Simulation summary

PBE0 predicts that a neutral titanium antisite on the silicon site (site 2 of 2) in TiSiC2 in P3m1 ((0001) biaxial strain ε = -1.5% (indexed on the ordered crystal's axes), 32 atoms per cell) has a calculated largest energy gap near the Fermi level of 2.633 eV and a calculated gap between the highest occupied and lowest unoccupied levels of 2.633 eV.

hybrid DFT (HSE06) predicts that a mercury-on-gallium substitution (site 2 of 2) in Ga2AlN3 in P3m1 (on 1 of 8 sublattice sites) has a calculated largest energy gap near the Fermi level of 1.458 eV, a calculated gap between the highest occupied and lowest unoccupied levels of 0.000 eV, a total spin magnetic moment of the cell of 1 μ_B and a max. atomic spin moment ms of 0.248 μ_B. Measurements on Ga2AlN3 (alloy, P63mc) find a band gap of 4.09 eV (film, photoluminescence peak).